{"formula": "lanthanum tantalate (LaTaO4)", "sg": "I41/a, tetragonal", "case": "at 1.5 GPa", "xc": "PBEsol", "remark": "without LO-TO splitting", "highest zone-center phonon frequency [cm⁻¹]": 810, "experiment": "LaTaO4 (P21/c) at ambient pressure: highest zone-centre phonon 832 cm⁻¹ (polycrystal, 97.5% dense, infrared reflectivity fit)"}
{"formula": "gallium arsenide (GaAs)", "sg": "P63/mmc, hexagonal", "xc": "PBEsol", "remark": "without LO-TO splitting", "highest zone-center phonon frequency [cm⁻¹]": 160, "experiment": "GaAs (F-43m): highest zone-centre phonon 269 cm⁻¹ (far-infrared ellipsometry)"}
{"formula": "eta-AuSn4", "sg": "Ccce, orthorhombic", "xc": "HSE12s", "remark": "without LO-TO splitting", "highest zone-center phonon frequency [cm⁻¹]": 141}
{"formula": "Cu2ZnSiS4", "sg": "Pc", "case": "-1.5% biaxial strain in the (001) plane", "xc": "PBEsol", "remark": "without LO-TO splitting", "highest zone-center phonon frequency [cm⁻¹]": 518}
{"formula": "ordered Mg0.4Cd0.6Se0.2Te0.8", "sg": "R3m, rhombohedral", "case": "+2.4% biaxial strain in the (10-10) plane", "xc": "HSE06", "remark": "without LO-TO splitting", "highest zone-center phonon frequency [cm⁻¹]": 290}
{"formula": "Zr2N", "sg": "I41/amd, tetragonal", "xc": "HSE06", "remark": "without LO-TO splitting", "highest zone-center phonon frequency [cm⁻¹]": 542}
{"formula": "anatase titanium dioxide", "sg": "I41/amd, tetragonal", "case": "-0.8% uniaxial strain along [001]", "xc": "GFN1-xTB (tight binding)", "remark": "without LO-TO splitting", "highest zone-center phonon frequency [cm⁻¹]": 533, "experiment": "unstrained TiO2 (anatase, I41/amd): highest zone-centre phonon 639 cm⁻¹ (powder, Raman)"}
{"formula": "cesium hexafluoroaurate (CsAuF6)", "sg": "R-3, rhombohedral", "case": "-1% biaxial strain in the (10-10) plane", "xc": "r2SCAN", "remark": "without LO-TO splitting", "highest zone-center phonon frequency [cm⁻¹]": 623, "experiment": "unstrained CsAuF6 (R-3): highest zone-centre phonon 640 cm⁻¹ (powder, infrared absorption)"}
{"formula": "Cs2HgIBr3", "sg": "Immm, orthorhombic", "xc": "LDA", "remark": "without LO-TO splitting", "highest zone-center phonon frequency [cm⁻¹]": 150}
{"formula": "HfTiAg", "sg": "P4/nmm, tetragonal", "xc": "MACE-MPA-0 (machine-learned potential)", "remark": "without LO-TO splitting", "highest zone-center phonon frequency [cm⁻¹]": 194}
{"formula": "Zn2PAt", "sg": "I-42d", "xc": "PET-MAD-S 1.6+D3(BJ) (machine-learned potential)", "remark": "without LO-TO splitting", "highest zone-center phonon frequency [cm⁻¹]": 397}
{"formula": "AgZnIn", "sg": "F-43m, cubic", "xc": "PBEsol", "remark": "without LO-TO splitting", "highest zone-center phonon frequency [cm⁻¹]": 155}
{"formula": "SrCdAsI", "sg": "R-3m", "case": "-1% biaxial strain in the (0001) plane", "xc": "PET-OMat-S+D3(BJ) (machine-learned potential)", "remark": "without LO-TO splitting", "highest zone-center phonon frequency [cm⁻¹]": 180}
{"formula": "SrCa2LaIr", "sg": "P4/mmm, tetragonal", "xc": "HSE06", "remark": "without LO-TO splitting", "highest zone-center phonon frequency [cm⁻¹]": 198}
{"formula": "RbAg2AuS2", "sg": "C2/m, monoclinic", "case": "-0.8% biaxial strain in the (010) plane", "xc": "r2SCAN", "remark": "without LO-TO splitting", "highest zone-center phonon frequency [cm⁻¹]": 347}
{"formula": "LaTaC2", "sg": "R-3m", "xc": "PET-OMat-S (machine-learned potential)", "remark": "without LO-TO splitting", "highest zone-center phonon frequency [cm⁻¹]": 619}
{"formula": "ordered KNa0.5Li0.5ZnO2", "sg": "Cm, monoclinic", "xc": "MACE-MPA-0 (machine-learned potential)", "remark": "without LO-TO splitting", "highest zone-center phonon frequency [cm⁻¹]": 559}
{"formula": "NaAlSbH", "sg": "P63mc, hexagonal", "xc": "PET-OMat-S (machine-learned potential)", "remark": "without LO-TO splitting", "highest zone-center phonon frequency [cm⁻¹]": 1610}
{"formula": "CaMgAgAuZn", "sg": "C2221", "xc": "PET-OMAD-S (machine-learned potential)", "remark": "without LO-TO splitting", "highest zone-center phonon frequency [cm⁻¹]": 253}
{"formula": "Ta3MoCo2", "sg": "Fmm2", "xc": "PET-OMat-S (machine-learned potential)", "remark": "without LO-TO splitting", "highest zone-center phonon frequency [cm⁻¹]": 316}
{"formula": "Zr2W2C3", "sg": "R-3m, rhombohedral", "xc": "PET-OMat-S (machine-learned potential)", "remark": "without LO-TO splitting", "highest zone-center phonon frequency [cm⁻¹]": 653}
{"formula": "rock salt indium nitride", "sg": "Fm-3m, cubic", "xc": "vdW-DF3-opt2", "remark": "without LO-TO splitting", "highest zone-center phonon frequency [cm⁻¹]": 264, "experiment": "InN (F-43m): highest zone-centre phonon 457 cm⁻¹ (film, Raman scattering)"}
{"formula": "ordered GaAs0.25Sb0.75", "sg": "I-42m, tetragonal", "xc": "LDA", "remark": "without LO-TO splitting", "highest zone-center phonon frequency [cm⁻¹]": 249}
{"formula": "Ag2Ga2GeO6", "sg": "C2/m, monoclinic", "case": "at 9 GPa", "xc": "PET-OMat-S (machine-learned potential)", "remark": "without LO-TO splitting", "highest zone-center phonon frequency [cm⁻¹]": 647}
{"formula": "Mg2AgZn2Hg", "sg": "C2/m, monoclinic", "case": "+2.25% biaxial strain in the (001) plane", "xc": "WC", "remark": "without LO-TO splitting", "highest zone-center phonon frequency [cm⁻¹]": 276}
{"formula": "Nb2Pd", "sg": "Fmmm, orthorhombic", "case": "+1% biaxial strain in the (100) plane", "xc": "HSE06", "remark": "doubtful: differences from other cells or methods may come from unequal k-meshes, smearings or other settings; without LO-TO splitting", "highest zone-center phonon frequency [cm⁻¹]": 232}
{"formula": "cobalt digermanide (CoGe2)", "sg": "Cmce, orthorhombic", "case": "+3% biaxial strain in the (100) plane, other dimensions held", "xc": "r2SCAN", "remark": "without LO-TO splitting", "highest zone-center phonon frequency [cm⁻¹]": 264}
{"formula": "TaNiCo4", "sg": "F-43m, cubic", "xc": "EAM (force field)", "remark": "without LO-TO splitting", "highest zone-center phonon frequency [cm⁻¹]": 468}
{"formula": "TaWMoP3", "sg": "Cm, monoclinic", "xc": "PET-MAD-S 1.6 (machine-learned potential)", "remark": "without LO-TO splitting", "highest zone-center phonon frequency [cm⁻¹]": 396}
{"formula": "GaAlPN", "sg": "P-4m2", "xc": "PBEsol", "remark": "without LO-TO splitting", "highest zone-center phonon frequency [cm⁻¹]": 578}
{"formula": "AgInSe2O8", "sg": "C2/m, monoclinic", "xc": "PET-MAD-S 1.6 (machine-learned potential)", "remark": "without LO-TO splitting", "highest zone-center phonon frequency [cm⁻¹]": 943}
{"formula": "lead metatantalate (PbTa2O6)", "sg": "C2/m, monoclinic", "xc": "r2SCAN", "remark": "without LO-TO splitting", "highest zone-center phonon frequency [cm⁻¹]": 838}